Simulation summary

PBEsol gives Cu3SbS3 in No. 161 a calculated smallest valence-to-conduction band gap at the same k-point of 1.170 eV. Experiment gives Cu3SbS3 (I-43m) a band gap of 1.0 eV (approximate).
PBEsol gives hexagonal ZnTe in No. 186 a calculated smallest valence-to-conduction band gap at the same k-point of 1.266 eV. In the lab, ZnTe (P63mc) shows a band gap of 2.3 eV (nanostructure, micro-photoluminescence of single nanowires at room temperature).
WC gives an atomically thin sheet of GaAsP2 a calculated smallest valence-to-conduction band gap at the same k-point of 0.220 eV.
B3LYP gives InN in F-43m a calculated smallest valence-to-conduction band gap at the same k-point of 0.674 eV. In experiments on it, the band gap is 0.61 eV (zincblende, direct).
r2SCAN+rVV10 gives In2GaAl2Sb5 in R3m (+1% uniaxial strain along [1-100], other dimensions held) (remark: doubtful: the gap is so narrow that the bands may be crossed or inverted) a calculated smallest valence-to-conduction band gap at the same k-point of 0.016 eV.
HSE06@PBE gives LuGaYN3 (lutetium gallium yttrium nitride) in No. 44 (6 GPa) a calculated smallest valence-to-conduction band gap at the same k-point of 2.781 eV.
TPSS gives CdIn2Se4 in I-42m (+2.4% biaxial strain in the (001) plane, other dimensions held) a calculated smallest valence-to-conduction band gap at the same k-point of 0.901 eV. Experimentally, unstrained CdIn2Se4 (pseudocubic, P-42m) has a smallest direct gap of 1.72 eV (300 K, optical).
HSE06@PBE gives Cd2ZnTe3 (cadmium zinc telluride) in No. 119 (-3% uniaxial deformation along [001], cell otherwise fixed) a calculated smallest valence-to-conduction band gap at the same k-point of 1.733 eV.
PBE predicts that MgZnO2 (magnesium zinc oxide) in No. 156 (+2% uniaxial deformation along [0001], cell otherwise fixed) has a calculated smallest valence-to-conduction band gap at the same k-point of 1.687 eV. As measured, MgZnO2 (alloy, P63mc) has a band gap of 4.5 eV (film).
PBE predicts that Hf3ZrO8 (hafnium zirconium oxide) in No. 111 has a calculated smallest valence-to-conduction band gap at the same k-point of 4.534 eV.
LDA gives chalcopyrite ZnGeAs2 in I-42d a calculated smallest valence-to-conduction band gap at the same k-point of 0.277 eV. Measurements on it find a band gap of 1.15 eV.
revPBE gives Mg3HgO4 (magnesium mercury oxide) in No. 65 a calculated smallest valence-to-conduction band gap at the same k-point of 1.104 eV.
HSE06 gives Cd5Se2Te3 in No. 119 (2 GPa) a calculated smallest valence-to-conduction band gap at the same k-point of 1.385 eV.
LDA+U gives CrMoO3S3 in No. 6 (4.5 GPa) (remark: doubtful: the gap is so narrow that the bands may be crossed or inverted) a calculated smallest valence-to-conduction band gap at the same k-point of 0.125 eV.
HSE06 predicts that WZ InP has a calculated smallest valence-to-conduction band gap at the same k-point of 1.397 eV. As measured, InP (P63mc) has a band gap of 1.42 eV (nanostructure, 300 K, photoluminescence).
SCAN predicts that MgGeN2 in No. 156 has a calculated smallest valence-to-conduction band gap at the same k-point of 0.283 eV. Measurements on MgGeN2 (Pna21) find a band gap of 4.28 eV (film, optical transmittance).
PBE0@PBE gives Ag3LiCl2Br2 in No. 99 ([100] axis strained uniaxially by +2%) a calculated smallest valence-to-conduction band gap at the same k-point of 4.664 eV.
HSE06@PBE predicts that GeSn3S4 in No. 8 (2 GPa) has a calculated smallest valence-to-conduction band gap at the same k-point of 1.008 eV. In the lab, Ge0.25Sn0.75S (Pnma) shows a smallest direct gap of 1.31 eV (nanostructure, diffuse reflectance).
HSE06@PBE predicts that an atomically thin sheet of Sb3BiSe2Te4 has a calculated smallest valence-to-conduction band gap at the same k-point of 1.332 eV.
PBEsol gives AlGa2BN4 in No. 156 (6 GPa) a calculated smallest valence-to-conduction band gap at the same k-point of 3.180 eV.
mBJ predicts that YInSc2O6 in R32 (at 16 GPa) has a calculated smallest valence-to-conduction band gap at the same k-point of 4.246 eV.
GW (G₀W₀@PBE) gives rock-salt PbS (1.5 GPa) a calculated smallest valence-to-conduction band gap at the same k-point of 0.586 eV. Experiment gives PbS (rocksalt, Fm-3m) at ambient pressure a smallest direct gap of 0.41 eV (300 K, direct).
r2SCAN predicts that K2TaNbO6 (potassium tantalum niobium oxide) in No. 160 (+1.5% isotropic strain within the (0001) plane) has a calculated smallest valence-to-conduction band gap at the same k-point of 2.787 eV.
HSEsol gives Ge2SbScTe5 in No. 156 a calculated smallest valence-to-conduction band gap at the same k-point of 0.672 eV.
LDA gives BaAl2ZrO6 (barium aluminum zirconium oxide) in No. 11 a calculated smallest valence-to-conduction band gap at the same k-point of 2.574 eV.
HSE06@PBE gives Zn2STe in No. 156 ([1-100] axis strained uniaxially by -2.25%) a calculated smallest valence-to-conduction band gap at the same k-point of 0.938 eV.
HSE06@PBE predicts that BaSr2Cl6 (barium strontium chloride) in No. 174 has a calculated smallest valence-to-conduction band gap at the same k-point of 5.899 eV.
PBE0@PBE predicts that SnO2 (tin oxide) in No. 5 (-2% isotropic strain within the (001) plane) has a calculated smallest valence-to-conduction band gap at the same k-point of 4.816 eV. When unstrained SnO2 (rutile, P42/mnm) is measured, the band gap is 3.5 eV.
LDA gives W3MoS8 (tungsten molybdenum sulfide) in No. 187 a calculated smallest valence-to-conduction band gap at the same k-point of 1.537 eV. Experiment gives Mo0.25W0.75S2 (alloy, P63/mmc) an optical gap of 1.9 eV (1 layer, reflectance contrast at room temperature).
vdW-DF-cx predicts that Zn2Na2CSe in No. 99 ([001] axis strained uniaxially by -2.4%) has a calculated smallest valence-to-conduction band gap at the same k-point of 0.817 eV.
GW (G₀W₀@PBE) predicts that TaKO2S in No. 123 has a calculated smallest valence-to-conduction band gap at the same k-point of 1.964 eV.
PBEsol gives B-Ta2O5 in No. 15 a calculated smallest valence-to-conduction band gap at the same k-point of 3.287 eV. Experimentally, Ta2O5 (Amm2) has a band gap of 4.0 eV (powder, diffuse reflectance).